First-principles data

bcc iron, (110) surface, 9.9 Å film
functional: DFT-r2SCAN
magnetic moment per atom: 2.74 μ_B/atom

CuMnAs (space group P4/nmm), (100) surface, 3.5 Å film
functional: DFT-PBE
remark: not the ground state
magnetic moment per atom: 1.10 μ_B/atom

γ′-tetrairon nitride
functional: DFT-PBE
magnetic moment per atom: 1.99 μ_B/atom
measured: saturation moment per atom = 1.78 μB (cubic, low temperature)

HfTiV2O8 (space group P1)
functional: DFT-r2SCAN
magnetic moment per atom: 0.17 μ_B/atom

rutile-type vanadium(II) fluoride, (001) surface, 4.9 Å film
functional: DFT-PBEsol
magnetic moment per atom: 1.00 μ_B/atom

La2NiSnO6 (space group P21/c), (010) surface, 8.7 Å film
functional: DFT-PBE
magnetic moment per atom: 0.20 μ_B/atom

CdNiO2 (space group P3m1), (11-20) surface, 8.1 Å film
functional: DFT-PBE
magnetic moment per atom: 0.50 μ_B/atom

La2ScFeO6 (space group P-6m2), (11-20) surface, 7.6 Å film
functional: DFT-PBE
remark: not the ground state
magnetic moment per atom: 0.40 μ_B/atom

L10 NiFe (space group P4/mmm), (110) surface, 7.0 Å film
functional: DFT (LDA)
magnetic moment per atom: 1.65 μ_B/atom

B2 iron rhodium (space group Pm-3m), (110) surface, 6.3 Å film
functional: DFT-PBEsol
magnetic moment per atom: 2.11 μ_B/atom

Mn2CoNi (space group P4/mmm)
functional: DFT-PBE
magnetic moment per atom: 2.19 μ_B/atom

hexagonal FeTe (space group P63/mmc), (11-20) surface, 4.0 Å film
functional: DFT-PBEsol
magnetic moment per atom: 1.60 μ_B/atom

CoAgAl2 (space group P4mm), (110) surface, 6.8 Å film
functional: DFT-PBEsol
magnetic moment per atom: 0.00 μ_B/atom

MnPtSb, (110) film, about 11 Å thick, with Re for the outermost Mn
functional: r²SCAN+rVV10
magnetic moment per atom: 1.13 μ_B/atom

RuCoNiPt2Al5 (space group Amm2)
functional: DFT-PBE
magnetic moment per atom: 0.12 μ_B/atom

TiNbCo6 (space group P4/mmm)
functional: DFT-PBE
magnetic moment per atom: 0.54 μ_B/atom

MnCoGe2 (space group C2/m), (100) surface, 5.5 Å film
functional: DFT-PBEsol
magnetic moment per atom: 0.88 μ_B/atom

FeB-type manganese monoboride (space group Pnma)
functional: DFT-r2SCAN
magnetic moment per atom: 1.02 μ_B/atom
measured: saturation moment per atom = 0.93 μB (VSM)

TbYAl8 (space group Imm2)
functional: DFT-PBEsol
magnetic moment per atom: 0.58 μ_B/atom

D03 Fe3Ni
functional: WC
magnetic moment per atom: 2.08 μ_B/atom

vanadium dioxide, film, in (100) orientation,, about 9 Å thick
functional: DFT-PBEsol
magnetic moment per atom: 0.33 μ_B/atom

L12 MnNi3, (111) surface, 8.2 Å film
functional: DFT-PBE
magnetic moment per atom: 1.33 μ_B/atom

BaSrCoMnO5 (space group Pmmm)
functional: DFT-HSE06
magnetic moment per atom: 0.67 μ_B/atom

1T-Li2MnO2, (0001) surface, 15.7 Å film
functional: DFT-PBEsol
magnetic moment per atom: 1.00 μ_B/atom

MnRuP2 (space group Pmc21), (010) surface, 6.1 Å film
functional: r²SCAN+rVV10
magnetic moment per atom: 0.67 μ_B/atom

WReS2Te2 (space group Pm)
functional: vdW-DF
magnetic moment per atom: 0.00 μ_B/atom

Pt2Ni3, (100) film, about 8 Å thick ({211} on the underlying cubic axes), with Pd for the outermost Pt
functional: DFT-PBEsol
magnetic moment per atom: 0.61 μ_B/atom

B20 manganese monosilicide
functional: WC
magnetic moment per atom: 0.45 μ_B/atom
measured: saturation moment per atom = 0.2 μB (cubic B20, single crystal, SQUID magnetometry)

MnFePdSi (space group F-43m)
functional: RPBE
magnetic moment per atom: 1.24 μ_B/atom

Mn2FeGe (space group Ama2), (100) surface, 8.3 Å film
functional: DFT-PBE
magnetic moment per atom: 1.47 μ_B/atom

TiCrO4 (space group Pmn21)
functional: DFT-PBEsol
magnetic moment per atom: 0.33 μ_B/atom

CoNiSi2 (space group Pmm2), (110) surface, 8.7 Å film
functional: DFT-PBE
magnetic moment per atom: 0.00 μ_B/atom